Task: estimate the HSE06+D3(BJ) result for Au2ClF3 (No. 5) (+5.4% shear strain between [001] and [010]).
Answer: calculated lowest direct bandgap 0.793 eV

Q: What does r²SCAN give for coloradoite (HgTe) (-1% biaxial strain in the (110) plane)?
A: The density is 7.737 g/cm³, the mean nearest-neighbour distance is 2.837 Å, the shortest Te–X distance (X in the first shell) is 2.837 Å, the longest Te bond length in the first coordination shell is 2.841 Å and the strain along the (110) plane normal is 0.945 %.
Experiment gives unstrained HgTe (F-43m) a density of 8.079 g/cm³ (single crystal, 290 K).

Q: What does HSE06 give for CaHfPb2O6 (No. 99)?
A: The calculated lowest direct bandgap is 3.107 eV.

Q: What does r²SCAN give for Hf2TiIrO8 (No. 12) (-3% biaxial strain in the (001) plane)?
A: The magnetic moment is 0.08 μB per atom.

Task: estimate the r²SCAN result for MgB2Te4 (No. 87).
Answer: G_VRH 16.95 GPa, polycrystalline Young's modulus (Hill) 42.05 GPa, single-crystal elastic constant C11 41.78 GPa, single-crystal elastic constant C12 16.35 GPa, single-crystal elastic constant C13 7.14 GPa and single-crystal elastic constant C33 113.4 GPa

Q: What does PBEsol give for TiNbRh6Tl4 (No. 65)?
A: The calculated Eg is 0.00 eV.

Task: estimate the r²SCAN result for Cu2NiSn (No. 123) (-4.5% uniaxial strain along [110], other dimensions held).
Answer: mean nearest-neighbour distance 2.500 Å, shortest Ni–X distance (X in the first shell) 2.500 Å and longest Ni bond length in the first coordination shell 2.669 Å

Task: estimate the rVV10 result for C4F6 (No. 166) (remark: doubtful).
Answer: electron effective mass m* 6.83 m0

Task: estimate the LDA result for karrooite (MgTi2O5) (+1.6% biaxial strain in the (010) plane).
Answer: calculated Eg 2.70 eV
Experimentally, unstrained MgTi2O5 (Cmcm) has a band gap of 3.6 eV (298 K).

Q: What does r²SCAN give for Ga4NPAs2 (No. 5)?
A: The cell volume per atom is 18.8 Å³ per atom.

Task: estimate the HSEsol result for Ag3AsO4 (No. 15).
Answer: calculated lowest direct bandgap 1.664 eV
Measurements on Ag3AsO4 (P-43n) find a band gap of 1.6 eV (powder).

Q: What does PBEsol give for Y3Ni3Zn2N2 (No. 166)?
A: The average DOS within approximately ±0.4 eV of the Fermi level is 0.493 states/eV per atom.

Q: What does PET-OMAD-S (machine-learned potential) give for Ca3Au2AgAl3 (No. 189)?
A: The heat of formation is -0.54 eV atom⁻¹.

Q: What does LDA give for Y3ZnGa2 (I4/mmm) (I4/mmm order with 67% unlike pairs) (remark: doubtful: it includes the strain energy of another functional's geometry)?
A: The total energy with respect to the P4/mmm-ordered phase is -12.54 meV/atom.

Q: What does r²SCAN give for La4Cu4As3P (No. 44) (at 1.5 GPa)?
A: The calculated Eg is 0.00 eV.

Task: estimate the SevenNet-0+D3(BJ) (machine-learned potential) result for RbZnCoH6 (No. 149) (remark: doubtful: it relaxed to a cell whose proportions differ from the given one's by over 8%).
Answer: single-crystal elastic constant C44 13.21 GPa, VRH Poisson's ratio 0.321, aggregate compressional wave velocity VP 4.314 km/s, transverse sound velocity vt of the polycrystalline aggregate 2.216 km/s and Debye temperature from elastic wave velocities 338.8 K